Simulation summary

3R-niobium(IV) selenide, uniaxial strain ε = -0.5% along [112̄0] / GFN1-xTB (tight binding) (remark: doubtful: it relaxed to a cell whose proportions differ from the given one's by over 8%) / V/N 18 A^3/atom [measured: unstrained NbSe2 (R3m): volume = 21.62 Å³/atom (diffraction)]
NiSi (nickel monosilicide) [#71] / HSE06 (remark: doubtful: it relaxed to a cell whose proportions differ from the given one's by over 8%) / V/N 12 A^3/atom [measured: NiSi (Pnma): volume = 12.15 Å³/atom (diffraction)]